Calculated properties

When SnPbS2 (Pnma) is measured, the optical gap is 1.05 eV. Within DFT-HSE06, SnPbS2 (R-3m) is found to have a calculated band-gap energy of 0.16 eV.
KLaS2 (P63/mmc) was studied in r²SCAN+rVV10 (remark: without LO-TO splitting), where its highest phonon wavenumber at q = 0 (without LO–TO splitting) equals 277 1/cm.
As measured, ScCuBaS3 (Cmcm) has a band gap of 2.06 eV (powder, diffuse reflection spectroscopy). ScCuBaS3 (Cmcm) was studied in DFT-r2SCAN, where its calculated band-gap energy equals 1.06 eV.
Within phonons alone in r²SCAN, at 300 K, Ti2BeAlB (Amm2) is found to have a r2SCAN electron mean free path at room temperature of 8.4 nm.